Computed values

We ran rev-vdW-DF2 on skutterudite IrAs3 and found that its lattice constant a is 8.551 Å. Measurements on IrAs3 (Im-3) find a = 8.467 Å (skutterudite, 298 K). When rock salt RbI in Fm-3m is calculated with HSE06+D3, the θD is 115 K. Measurements on RbI (Fm-3m) find a Debye temperature of 100.8 K (NaCl structure, from elastic constants, zero pressure). When the calcium aluminum oxide Ca12Al14O33 in I-4 (geometry: r2SCAN) is calculated with CAM-B3LYP, the theoretical lowest direct bandgap is 6.06 eV. Experiment gives Ca12Al14O33 (C12A7, I-43d) a band gap of 7.0 eV. When hexagonal TaB2 is calculated with vdW-DF2, the elastic stiffness constant C33 is 304 GPa, the elastic stiffness constant C44 is 168 GPa and the elastic stiffness constant C66 is 209 GPa. We ran SCAN on CdI2-type MgI2 and found that its average volume per atom is 35.7 Å³ per atom. Measurements on it find a volume of 34.18 Å³/atom (150 K, diffraction). When L21 MnRu2Ge is calculated with r²SCAN+D4, the E_f is -0.37 eV per atom. We ran BLYP on L21 AlMnCu2 and found that its E_f is -0.12 eV per atom. When TiNiSb in F-43m is calculated with r²SCAN, corrected for spin-orbit coupling, the E_f is -0.55 eV per atom. We ran LDA on β-CdTeO3 in Pnma and found that its E_f is -1.34 eV per atom. Experiment gives CdTeO3 (phase not stated) a formation enthalpy of -645.6 kJ/mol (crystalline). We ran PBEsol on rock salt MgO and found that its high-frequency dielectric constant is 3.25. As measured, it has an electronic permittivity of 2.95 (NaCl type, infrared reflectivity oscillator fit). When rock salt CsF (geometry: r2SCAN) is calculated with HSE06 with spin-orbit coupling, the theoretical lowest direct bandgap is 7.50 eV. When wurtzite ZnS in P63mc is calculated with HSE06+D3, the theoretical lowest direct bandgap is 3.53 eV. When ZnS (P63mc) is measured, the band gap is 3.91 eV (2H, 2 K, gap at Gamma). When NbSe3 in P21/m is calculated with HSE06+D3, Reuss's bound, as under hydrostatic pressure, the bulk modulus K is 57 GPa. When cubic Mg2Ge is calculated with vdW-DF-cx, the longitudinal sound velocity is 5.97 km s⁻¹, the transverse sound velocity is 3.79 km s⁻¹ and the θD is 445 K. Experimentally, Mg2Ge (Fm-3m) has a Debye temperature of 492 K (single crystal, from elastic constants). We ran BLYP on the tantalum chloride TaCl4 in C2/m and found that its E_f is -1.40 eV per atom. In experiments on it, the formation enthalpy is -705 kJ/mol (monoclinic, 298 K). When orthorhombic I is calculated with HSE06, the average volume per atom is 48.6 Å³ per atom. When it is measured, the volume is 41.15 Å³/atom (100 K, diffraction). We ran revTPSS on kesterite ZnCu2GeS4 and found that its theoretical VBM–CBM gap is 0.69 eV. When it is measured, the band gap is 2.25 eV (single crystal, spectroscopic ellipsometry at room temperature). When LaRhO3 in Pnma is calculated with revTPSS, the E_f is -2.16 eV per atom. When AlTi2C MAX phase is calculated with PBE0, the θD is 756 K. Measurements on AlTi2C (P63/mmc) find a Debye temperature of 732 K (211 MAX phase, from elastic constants). We ran revPBE+D3 on Sb2O5 in C2/c and found that its lattice constant a is 12.772 Å, its cell parameter along the b axis is 4.843 Å, its c lattice constant is 5.471 Å and its angle β between lattice vectors a and c is 103.77 degrees. Experimentally, Sb2O5 (C2/c) has a = 12.65, b = 4.78, c = 5.42 Å (powder, X-ray diffraction, on the paper's own axes). When spinel Sn3N4 in Fd-3m is calculated with revPBE, the average volume per atom is 13.8 Å³ per atom. We ran B3LYP on xenotime TbPO4 (remark: 4f levels left out) and found that its theoretical VBM–CBM gap is 8.01 eV. We ran BEEF-vdW on C15 ZrCo2 in Fd-3m and found that its E_f is -0.29 eV per atom. In the lab, it shows a formation enthalpy of -107 kJ/mol (298 K, direct synthesis calorimetry). When V4Ba2Te3O18 in C2/c is calculated with PBE+U, the E_f is -2.27 eV per atom.